First-principles data

Compound; Symmetry; System; Functional; Calculated widest gap near the Fermi level [eV]; Calculated gap between filled and empty levels [eV]; expt.
ordered Mg₀.₂₅Zn₀.₇₅O; No. 38; Fe atom occupying a Zn lattice site (Fe_Zn) (site 2 of 2), site fraction 1/12; GGA-PBE; 0.707; 0.000; Mg0.25Zn0.75O (alloy, wurtzite, P63mc): band gap 3.8 eV (film, 300 K, optical absorption)